First-principles data

crystal  space group  system  functional  volume per atom [Å^3/atom]  experiment
anti-La2O3-type Mg3N2  -  -  r²SCAN  11.4  -
Ga5C4  P-1  -  r²SCAN  16.0  -
tetragonal Cu2S  -  spin polarization neglected  r2SCAN+rVV10  14.3  Cu2S (P43212): volume = 15.02 Å³/atom (diffraction)
CaAgTe2  P1  -  r²SCAN  29.5  -